GaAlNP (R3m) / DFT-PBE / lattice constant a 3.477 Å / length of lattice vector c 17.98 Å / mass per unit volume 3.751 g/cc / mean NN distance 2.001 Å
monoclinic GaAlO3 (#8), uniaxial [001] strain of +1.6% / DFT-PBEsol / lattice constant a 11.96 Å / b-axis lattice constant 2.981 Å / length of lattice vector c 5.812 Å / mass per unit volume 4.787 g/cc / mean NN distance 1.831 Å / d_min(Ga–first shell) 1.823 Å
Li2FeTe2 (P-4m2), +1% biaxial strain in the (001) plane / DFT-PBE (remark: not the ground state) / lattice constant a 4.454 Å / length of lattice vector c 6.598 Å / mass per unit volume 4.123 g/cc / mean NN distance 2.738 Å / d_min(Li–first shell) 2.715 Å / longest center-to-vertex distance in the Li coordination polyhedron 2.830 Å
orthorhombic TiSO5 (#62), ε_biax = +1.6% in the (001) plane / DFT-PBEsol / lattice constant a 11.29 Å / b-axis lattice constant 5.339 Å / length of lattice vector c 6.488 Å / mass per unit volume 2.717 g/cc / mean NN distance 1.565 Å / d_min(S–first shell) 1.465 Å; vs experimental value: TiSO5 (Pnma): a = 10.953, b = 5.152, c = 6.426 Å (298 K, diffraction, on the paper's own axes); unstrained TiSO5 (orthorhombic, Pmn21): density = 2.96 g/cm³